| formula | space group | case | method | result | expt. |
|---|---|---|---|---|---|
| tetragonal TiSb$_{2}$ | I4/mcm, tetragonal | (101) surface, film thickness 10.8 Å | MACE-MPA-0 (machine-learned potential) | surface formation energy 0.81 J/m² | - |
| trigonal Sn$_{2}$PtSSe$_{5}$ | P3m1, trigonal | neutral sulfur on the tin site (S$_\text{Sn}$) (site 2 of 2), 36-site supercell | rev-vdW-DF2 | average outward displacement of the defect's nearest neighbors -0.085 angstrom; maximum host-atom displacement 0.111 angstrom | - |
| orthorhombic Fe$_{2}$CoCu | Pmmm, orthorhombic | - | PBEsol | density of electronic states g(E) within roughly 0.2 eV on either side of the Fermi level 0.918 states/eV per atom; mean magnitude of the group velocity on the Fermi surface 2.956 10⁵ m/s; spin polarization near E$_{F}$ -62.15 %; maximum local spin moment 2.601 μ_B | - |
| D019 Fe$_{3}$Ge | - | - | PBE | net spin moment 1.55 Bohr magnetons per atom | saturation moment per atom 1.65 μB (Ni3Sn type (D019), extrapolated to 0 K) |
| hexagonal ReSTe | P6$_{3}$mc, hexagonal | two-dimensional structure, 2-layer slab | PBE+D3(BJ) | average distance from each atom to its closest neighbor 2.502 angstrom; height difference Δz between the highest and lowest atoms 10.18 angstrom; mean layer spacing 6.634 angstrom | - |
| tetragonal HfSiO$_{4}$ | I4$_{1}$/amd, tetragonal | - | PBE | Hill-averaged shear modulus G$_{H}$ 106.4 GPa; E$_{VRH}$ 274.5 GPa; elastic stiffness c11 406.8 GPa; elastic stiffness c12 64.02 GPa; elastic stiffness c13 144.9 GPa; elastic stiffness c33 464.8 GPa | Young's modulus 297 GPa (powder, nanoindentation) |
| InGa3AlP2As3 | Cm | - | r2SCAN | atomic volume 22.8 A^3/atom | - |
| rock-salt NaH | - | (110) surface, film thickness 10.2 Å | r2SCAN | surface formation energy 0.53 J/m² | - |